{"compound": "CuO", "system": "(101) film, about 8 Å thick, with Se for the outermost O", "method": "r2SCAN", "remark": "doubtful", "electron work function [eV]": 5.10}
{"compound": "orthorhombic VTaO4(010)", "space_group": "Cmmm", "system": "13.3 Å film", "method": "PBEsol", "net spin moment [Bohr magnetons per atom]": 0.33}
{"compound": "wurtzite ZnO", "space_group": "P63mc", "method": "HSEsol", "calculated minimum direct energy gap [eV]": 2.407, "expt.": "band gap 3.35 eV (hexagonal)"}
{"compound": "tetragonal VNbC2(110)", "space_group": "P4/mmm", "system": "4.4 Å film", "method": "PBEsol", "electron work function [eV]": 3.72}
{"compound": "ReAg2Cl6", "space_group": "R-3", "system": "neutral Re vacancy, 36-atom cell, from the pure elements", "method": "PBEsol", "remark": "doubtful: it includes the strain energy of another functional's geometry", "E_form [eV]": 1.39}
{"compound": "beta-Sn(110)", "system": "4.2 Å film", "method": "PBE", "electron work function [eV]": 4.39, "expt.": "Sn (β, tetragonal, I41/amd): work function 4.38 eV (photoelectric)"}
{"compound": "monoclinic ordered Sn0.5Ge0.5S0.5Se1.5", "space_group": "Cm", "system": "two-dimensional (2D) nanosheet, 2 layers", "method": "revPBE+D3(BJ)", "remark": "doubtful", "EA [eV]": 5.52}
{"compound": "orthorhombic Ta2O5(010)", "space_group": "Pmmn", "system": "13.0 Å film", "method": "HSE06@PBE", "calculated band gap [eV]": 2.80, "expt.": "bulk Ta2O5 (phase not stated): band gap 3.85 eV (crystalline)"}
{"compound": "HfTaN2", "space_group": "P-6m2", "system": "Se substituting for N, 1 in 18", "method": "PBEsol", "a [Å]": 3.049, "cell parameter along the c axis [Å]": 5.595, "average distance from the dopant site to its 6 nearest neighbors [Å]": 2.429, "lattice volume change on a per-atom basis [%]": 3.785}
{"compound": "hexagonal Ti3MoW2Se12", "space_group": "P-62m", "method": "r2SCAN+rVV10", "density of states within about 0.4 eV of the Fermi energy [states/eV per atom]": 0.227, "mixing energy relative to TiMoSe4 and TiWSe4 in the P-6m2 structure [meV/atom]": -1.121}
{"compound": "rhombohedral ordered NaTa0.5Nb0.5O3", "space_group": "R3", "method": "r2SCAN", "calculated band gap [eV]": 2.96}
{"compound": "orthorhombic ordered PdGe0.5Si0.5(100)", "space_group": "Pmn21", "system": "3.4 Å film", "method": "PBEsol", "density of states within about 0.2 eV of the Fermi energy [states/eV per atom]": 0.416}
{"compound": "trigonal Ga2CO", "space_group": "P3m1", "method": "PW91", "density of states within about 0.2 eV of the Fermi energy [states/eV per atom]": 0.121}
{"compound": "monoclinic ordered Hf0.6Zr0.4N", "space_group": "C2/m", "method": "PBEsol", "a [Å]": 10.62, "cell parameter along the b axis [Å]": 3.193, "cell parameter along the c axis [Å]": 7.825, "conventional unit cell angle β [deg]": 119.6}
{"compound": "orthorhombic ordered Ga0.25Al0.75Sb0.75As0.25", "space_group": "Amm2", "method": "r2SCAN", "formation energy from the elements [eV per atom]": -0.29}
{"compound": "trigonal Si2CGe(11-20)", "space_group": "P3m1", "system": "6.9 Å film", "method": "PBEsol", "EA [eV]": 4.50}
{"compound": "tetragonal HfZrGeTiO8", "space_group": "I-4", "method": "LDA", "formation energy from the elements [eV per atom]": -3.26}
{"compound": "orthorhombic BPS4", "space_group": "I222", "system": "neutral antisite phosphorus on the sulfur sublattice (PS), under +2.4% of biaxial strain in the (001) plane, 36-atom cell", "method": "PBEsol+D3(BJ)", "calculated largest energy gap near the Fermi level [eV]": 0.910, "calculated electronic gap between occupied and empty levels [eV]": 0.469, "expt.": "undoped BPS4 (alloy, Ibam): band gap 3.3 eV (UV-vis-NIR spectroscopy)"}
{"compound": "rhombohedral BiSbSe3", "space_group": "R3m", "system": "two-dimensional (2D) nanosheet, 1 layer", "method": "PBE+D3(BJ)", "energy of cleavage [J m-2]": 0.41}
{"compound": "PtNiSi2", "system": "(110) film, about 9 Å thick, with Co for the outermost Ni", "method": "PBEsol", "mean NN distance [Å]": 2.320, "thickness between the outermost atoms [Å]": 7.098, "distance from a substituted site to the nearest host atom in the film [Å]": 2.217}
{"compound": "trigonal Co3NiAg4Cu8", "space_group": "P3m1", "method": "LDA", "net spin moment [Bohr magnetons per atom]": 0.32}
{"compound": "hexagonal Ce2O3", "method": "PBEsol", "a [Å]": 3.789, "cell parameter along the c axis [Å]": 5.933, "crystal density [g/cc]": 7.389, "mean NN distance [Å]": 2.357, "shortest interatomic distance [Å]": 2.290, "expt.": "a = 3.888, c = 6.069 Å (hexagonal La2O3 type), density 6.86 g/cm³ (trigonal)"}
{"compound": "monoclinic MgCdZn4O6(010)", "space_group": "Cm", "system": "15.1 Å film", "method": "PBE", "surface formation energy [J m-2]": 0.84}
{"compound": "ReO3-type AlF3", "system": "neutral hydrogen interstitial defect (H_{i}), 32-atom cell, Al-rich", "method": "r2SCAN", "E_form [eV]": 2.46}
{"compound": "famatinite Cu3SbS4", "space_group": "I-42m", "system": "Si substituting for Sb, 1 in 4", "method": "PET-OMat-S (machine-learned potential)", "ΔE_sub [eV]": -1.62}
{"compound": "alpha-cristobalite SiO2(001)", "system": "8.9 Å film", "method": "rigid-ion Morse (force field)", "surface formation energy [J m-2]": 2.27, "expt.": "SiO2 (phase not stated): mean surface energy 0.287 J/m² (surface free energy in vacuo)"}
{"compound": "HfTi3Si8", "space_group": "C222", "system": "neutral Hf-on-Ti antisite (site 1 of 2), 24-atom cell, from the pure elements", "method": "PBE", "remark": "doubtful: it includes the strain energy of another functional's geometry", "E_form [eV]": 0.64}
{"compound": "monoclinic HgZn5S4Se2", "space_group": "Cm", "method": "PBE", "calculated band gap [eV]": 0.81}
{"compound": "orthorhombic TiMo(010)", "space_group": "Cmmm", "system": "11.7 Å film", "method": "r2SCAN+SOC", "surface formation energy [J m-2]": 2.34}
{"compound": "cubic Laves phase CaAl2", "method": "AM05", "density of states within about 0.4 eV of the Fermi energy [states/eV per atom]": 0.504}
{"compound": "alpha-PbO2", "space_group": "Pbcn", "system": "(100) surface, 10.1 Å film", "method": "PBEsol", "ionization potential [eV]": 7.74}
{"compound": "hexagonal ScAl2N3", "space_group": "P63mc", "system": "iron substituting for scandium (FeSc), 1 in 6", "method": "PBEsol", "a [Å]": 3.212, "cell parameter along the c axis [Å]": 15.41, "average distance from the dopant site to its 4 nearest neighbors [Å]": 1.927, "lattice volume change on a per-atom basis [%]": -1.473}